First-principles data

## CeZrPd2Sb2 (C2/m)
GGA-PBEsol results
length of lattice vector a: 7.887 Å
b-axis lattice constant: 4.555 Å
c-axis length: 7.048 Å
crystal density: 9.019 g/cm3
⟨dNN⟩: 2.799 Å
conventional-cell β: 90.02 deg

## ordered ScSe0.5S0.5 (R3m)
r²SCAN results
length of lattice vector a: 3.685 Å
c-axis length: 19.40 Å
crystal density: 4.388 g/cm3
⟨dNN⟩: 2.609 Å

## sulfur mononitride (P21/c), at 1.5 GPa
HSE06+D3 results
remark: doubtful: a label or description may not fit the structure that was computed
length of lattice vector a: 4.351 Å
b-axis lattice constant: 4.609 Å
c-axis length: 6.971 Å
experiment: NS (P21/c): a = 4.485, b = 3.767, c = 8.452 Å (143 K, on the paper's own axes)

## magnesium acetylide (P42/mnm)
r2SCAN+rVV10 results
length of lattice vector a: 3.930 Å
c-axis length: 4.911 Å
crystal density: 2.116 g/cm3
⟨dNN⟩: 1.549 Å
experiment: a = 3.92, c = 5.02 Å (tetragonal), density 2.1 g/cm³ (tetragonal)